Computed values

Measurements on CrSe2 (1H (trigonal prismatic) monolayer, P63/mmc) find a band gap of 0.75 eV (monolayer, film, nanostructure, scanning tunneling spectroscopy).
Task: estimate the r2SCAN+rVV10 result for 1T-CrSe$_{2}$.
Answer: calculated band gap 0.00 eV

Q: What does hybrid DFT (HSE06) give for a random solid solution of AgSc$_{0.267}$In$_{0.733}$O$_{2}$ (space group R-3m, rhombohedral)?
A: The calculated band gap is 2.15 eV.